First-principles data

* greenockite (cadmium(II) sulfide): PBE+D3 V/N 25 Å³/atom; vs experiment: volume = 25.12 Å³/atom (diffraction)
* GaZr (P6̄m2), on the lattice of HfZr: DFT-PBE density of states within about 0.2 eV of the Fermi energy 1.243 states/eV per atom, Fermi-surface average of v_F 3.288 10⁵ m/s